Calculated properties

SrSi<sub>2</sub> (strontium disilicide) in #213 | DFT (PBEsol) | atomic volume 23 Å³ per atom; vs observed: volume = 23.04 Å³/atom (diffraction)
ordered Ge<sub>0.5</sub>SiSn<sub>0.5</sub>C in #156 | PET-OMat-S (machine-learned potential) | atomic volume 16 Å³ per atom